Crystal  Symmetry  Case  Method  Remark  Result  expt.
Ga2NP  Cm  +2% strain applied along the [100] axis  DFT (PBEsol)  -  maximum first-shell bond length around phosphorus 2.446 Å; average transverse strain -0.474 %  -
TaVC2  P4/mmm  -  SevenNet-l3i5 (machine-learned potential)  -  compression modulus 318 GPa  -
cuprite Cu2O  -  -  HSEsol  -  calculated Eg (direct) 2.101 eV  band gap 2.17 eV (300 K, direct)
NbAs  I41md  -  DFT (PBE)  doubtful  elastic stiffness constant C44 57.59 GPa; Poisson's ratio νH in the Hill approximation 0.307; longitudinal wave velocity of the polycrystalline aggregate 5.708 km/s; isotropic aggregate VS 3.010 km/s; elastic Debye temperature θD 384.3 K  Debye temperature 450 K (Weyl semimetal phase, single crystal, calorimetric, thermal relaxation calorimetry)
InTe  P63/mmc  +1.5% uniaxial strain along [11-20], other dimensions held  PBE+D3(BJ)  -  mean NN distance 2.829 Å; minimum first-shell coordination distance d_min of Te 2.864 Å; maximum first-shell bond length around tellurium 2.870 Å  -
Ga5ScN6  P3m1  -  DFT-LDA  -  V/N 11 A^3/atom  -
Ge2Au2Te5  P-3m1  -  rVV10  -  ΔEf 0.0 eV per atom  -
SnMgN2  R3m  at the lattice parameters of MgGeN2  DFT (PBE)  without LO-TO splitting  maximum zone-center phonon frequency (no LO-TO splitting) 745 cm⁻¹  -